Computed values

Q: What does PET-OMat-S+D3(BJ) (machine-learned potential) give for NaBeAs in P63/mmc?
A: The mean κ_lat (T = 300 K) is 11.88 W m⁻¹ K⁻¹, the lattice thermal conductivity perpendicular to the c axis at 300 K is 16.23 W m⁻¹ K⁻¹, the c-axis component of the lattice thermal conductivity tensor at 300 K is 3.185 W m⁻¹ K⁻¹ and the isotopically pure lattice thermal conductivity κ_pure at 300 K, averaged over x, y and z is 11.88 W m⁻¹ K⁻¹.

Q: What does r2SCAN meta-GGA give for tetragonal LaVO4 in I41/amd?
A: The mean κ_lat (T = 300 K) is 8.063 W m⁻¹ K⁻¹, the lattice thermal conductivity perpendicular to the c axis at 300 K is 7.133 W m⁻¹ K⁻¹, the c-axis component of the lattice thermal conductivity tensor at 300 K is 9.924 W m⁻¹ K⁻¹ and the isotopically pure lattice thermal conductivity κ_pure at 300 K, averaged over x, y and z is 8.070 W m⁻¹ K⁻¹.

Q: What does PET-MAD-S 1.6 (machine-learned potential) give for ordered Sc₀.₂₅Al₀.₇₅N in No. 156?
A: The mean κ_lat (T = 300 K) is 88.23 W m⁻¹ K⁻¹, the lattice thermal conductivity perpendicular to the c axis at 300 K is 111.7 W m⁻¹ K⁻¹, the c-axis component of the lattice thermal conductivity tensor at 300 K is 41.26 W m⁻¹ K⁻¹ and the isotopically pure lattice thermal conductivity κ_pure at 300 K, averaged over x, y and z is 88.30 W m⁻¹ K⁻¹.

Task: estimate the PET-OMat-S (machine-learned potential) result for CuAu-ordered Al₀.₅Ga₀.₅N in No. 115.
Answer: mean κ_lat (T = 300 K) 120.9 W m⁻¹ K⁻¹, lattice thermal conductivity perpendicular to the c axis at 300 K 131.3 W m⁻¹ K⁻¹, c-axis component of the lattice thermal conductivity tensor at 300 K 100.1 W m⁻¹ K⁻¹ and isotopically pure lattice thermal conductivity κ_pure at 300 K, averaged over x, y and z 128.9 W m⁻¹ K⁻¹

Q: What does PET-OMAD-S (machine-learned potential) give for w-boron nitride?
A: The mean κ_lat (T = 300 K) is 665.3 W m⁻¹ K⁻¹, the lattice thermal conductivity perpendicular to the c axis at 300 K is 681.0 W m⁻¹ K⁻¹, the c-axis component of the lattice thermal conductivity tensor at 300 K is 634.0 W m⁻¹ K⁻¹ and the isotopically pure lattice thermal conductivity κ_pure at 300 K, averaged over x, y and z is 1158 W m⁻¹ K⁻¹.
Experimentally, BN (adamantine) has a thermal conductivity of 760 W/(m K) (single crystal, 298 K). Experimentally, BN (hexagonal, P63/mmc) has a thermal conductivity of 390 W/(m K) (in the basal plane, 298 K, bulk) and a thermal conductivity of 1.7 W/(m K) (polycrystal, along c, 298 K, pyrolytic BN, textured).

Q: What does DFT (PBEsol) give for ordered Zn₀.₅Cd₀.₅Te in No. 115 (superlattice period 2 + 2)?
A: The mean κ_lat (T = 300 K) is 4.858 W m⁻¹ K⁻¹, the lattice thermal conductivity perpendicular to the c axis at 300 K is 5.305 W m⁻¹ K⁻¹, the c-axis component of the lattice thermal conductivity tensor at 300 K is 3.965 W m⁻¹ K⁻¹ and the isotopically pure lattice thermal conductivity κ_pure at 300 K, averaged over x, y and z is 4.955 W m⁻¹ K⁻¹.
Experiment gives Zn0.5Cd0.5Te (alloy, F-43m) a thermal conductivity of 2.473 W/(m K) (295 K, photopyroelectric diffusivity and effusivity).

Task: estimate the DFT (PBEsol) result for Sc₂Ti₂O₇ in No. 12 (remark: doubtful: two programs disagree under PBEsol).
Answer: mean κ_lat (T = 300 K) 6.527 W m⁻¹ K⁻¹ and isotopically pure lattice thermal conductivity κ_pure at 300 K, averaged over x, y and z 6.536 W m⁻¹ K⁻¹

Q: What does PET-MAD-S 1.6 (machine-learned potential) give for InAlPAs in P3m1 (at 2 GPa)?
A: The mean κ_lat (T = 300 K) is 34.51 W m⁻¹ K⁻¹, the lattice thermal conductivity perpendicular to the c axis at 300 K is 37.06 W m⁻¹ K⁻¹, the c-axis component of the lattice thermal conductivity tensor at 300 K is 29.42 W m⁻¹ K⁻¹ and the isotopically pure lattice thermal conductivity κ_pure at 300 K, averaged over x, y and z is 34.60 W m⁻¹ K⁻¹.

Q: What does PET-OMat-S (machine-learned potential) give for rock-salt aluminium nitride (ε_biax = +2.4% in the (001) plane)?
A: The mean κ_lat (T = 300 K) is 42.97 W m⁻¹ K⁻¹, the lattice thermal conductivity perpendicular to the c axis at 300 K is 40.48 W m⁻¹ K⁻¹, the c-axis component of the lattice thermal conductivity tensor at 300 K is 47.94 W m⁻¹ K⁻¹ and the isotopically pure lattice thermal conductivity κ_pure at 300 K, averaged over x, y and z is 42.99 W m⁻¹ K⁻¹.
In experiments on unstrained AlN (P63mc), the thermal conductivity is 260 W/(m K) (ceramic, >99.8% purity), the thermal conductivity is 170 W/(m K) (packaging material) and the thermal conductivity is 250 W/(m K) (ceramic).

Task: estimate the PET-OMAD-S (machine-learned potential) result for Al4CN2O in I-42m (at 6 GPa).
Answer: mean κ_lat (T = 300 K) 110.2 W m⁻¹ K⁻¹, lattice thermal conductivity perpendicular to the c axis at 300 K 111.8 W m⁻¹ K⁻¹, c-axis component of the lattice thermal conductivity tensor at 300 K 106.9 W m⁻¹ K⁻¹ and isotopically pure lattice thermal conductivity κ_pure at 300 K, averaged over x, y and z 110.4 W m⁻¹ K⁻¹

Task: estimate the PET-MAD-S 1.6 (machine-learned potential) result for HfTiGe2O8 in Cmm2.
Answer: mean κ_lat (T = 300 K) 9.058 W m⁻¹ K⁻¹ and isotopically pure lattice thermal conductivity κ_pure at 300 K, averaged over x, y and z 9.136 W m⁻¹ K⁻¹

Task: estimate the PET-MAD-S 1.6 (machine-learned potential) result for calcium difluoride (CaF₂) in No. 225.
Answer: mean κ_lat (T = 300 K) 8.658 W m⁻¹ K⁻¹ and isotopically pure lattice thermal conductivity κ_pure at 300 K, averaged over x, y and z 8.697 W m⁻¹ K⁻¹
In experiments on it, the thermal conductivity is 9.7 W/(m K) (Kodak Irtran 3).